DFT results

GGA-PBEsol gives tetragonal IrCo7Ti8 (I4/mmm) a calculated Eg of 0.00 eV.
HSE predicts that double perovskite MoZnBa2O6 has a calculated Eg of 3.74 eV.
TPSSh gives BaSr3SeTe3 (Amm2) (-1% biaxial strain in the (010) plane) a calculated Eg of 2.28 eV.
MS-B86bl predicts that monoclinic C4H4N6Te5 (P21/c) has a calculated Eg of 0.76 eV.
TM gives rhombohedral HfSn2GeO6 (R3) (lattice fixed to that of Sn2HfSiO6) a calculated Eg of 1.74 eV.
HSE gives cubic Hf2CaBaO6 (Fm-3m) (lattice fixed to that of BaSrHf2O6) a calculated Eg of 5.22 eV.
PBE0-1/3 predicts that triclinic ZnCdMgSe2S (P1) (P1-ordered, unlike-pair fraction 56%) has a calculated Eg of 3.70 eV.
GGA-PBEsol predicts that tetragonal Ru4YSi6 (I-42m) (under uniaxial strain of -1.5% in the [110] direction) has a calculated Eg of 0.00 eV.
evGW0@PBEsol predicts that GaAl7P2As6 (Pm) has a calculated Eg of 2.04 eV.
evGW@r²SCAN predicts that 8H-ZnS (initial structure: P63mc) has a calculated Eg of 3.86 eV. Measurements on it find a band gap of 3.83 eV (8H).
HSE gives trigonal Ti2N2Se (P-3m1) (lattice fixed to that of Ti2N2S) a calculated Eg of 0.00 eV.
LDA predicts that monoclinic Ag3Pd4Ta2 (C2/m) has a calculated Eg of 0.00 eV.
r²SCAN gives rhombohedral IrLu3O (R-3c) (lattice fixed to that of Sc3IrO) a calculated Eg of 0.00 eV.
HSE gives tetragonal VCu2NaSe4 (P-42m) a calculated Eg of 1.68 eV.
DD-RSH-CAM predicts that trigonal Mo2ZrO8 (P-3m1) (under uniaxial strain of +2% in the [1-100] direction, other dimensions fixed) has a calculated Eg of 6.18 eV.
SCAN+rVV10 predicts that trigonal Pt4VSi5 (P3m1) (ε_biax = +0.8% in the (0001) plane) has a calculated Eg of 0.00 eV.
MN15 predicts that tetragonal In2NaAgS4 (I-42m) has a calculated Eg of 3.36 eV.
LDA gives monoclinic NiSc5 (C2/m) (at 2 gigapascals) a calculated Eg of 0.00 eV.
GGA-PBEsol gives tetragonal Hf2ScKO6 (P4/mmm) (at 6 gigapascals) a calculated Eg of 1.84 eV.
HSE predicts that Ca2MnS3 (C2/m) (at 6 GPa) has a calculated Eg of 2.44 eV.
HSE predicts that tetragonal Pd2Rb3CsH8 (P-4) has a calculated Eg of 4.28 eV.
LAK predicts that W8Pt (I4/mmm) (at 16 GPa) has a calculated Eg of 0.00 eV.
HSE predicts that SiC (P3m1) (-1% uniaxial strain along [1-100]) has a calculated Eg of 2.54 eV. In experiments on unstrained SiC (phase not stated), the band gap is 3.26 eV.
HSE gives monoclinic Pb2BaNa2Te4 (C2/m) a calculated Eg of 1.14 eV.
B1WC predicts that tetragonal MgSb2O6 (P-421m) (lattice fixed to that of MgBi2O6) has a calculated Eg of 1.06 eV. As measured, unstrained MgSb2O6 (P42/mnm) has a band gap of 4.05 eV (powder, UV-vis diffuse reflectance).
HSE predicts that monoclinic SnPbLi2S2Se2 (P2) (ε_biax = -1.5% in the (001) plane) has a calculated Eg of 2.56 eV.
HSE predicts that monoclinic Zn2Hg4CdBeTe8 (Cm) (at 2 gigapascals) has a calculated Eg of 0.89 eV.
GGA-PBEsol gives monoclinic BiBa5AsO2 (Cm) (lattice fixed to that of Ba5BiSbO2) a calculated Eg of 1.00 eV.
HSE gives cubic Ni5V (F-43m) (lattice fixed to that of TaNi5) a calculated Eg of 0.00 eV.
r²SCAN predicts that monoclinic V3TiO8 (Pm) has a calculated Eg of 0.19 eV.
AM05 predicts that Hf5Pb (Cmmm) has a calculated Eg of 0.00 eV.
r²SCAN gives tetragonal Ag2MgSiTe4 (I-42m) (under uniaxial strain of -1.5% in the [110] direction) a calculated Eg of 0.93 eV.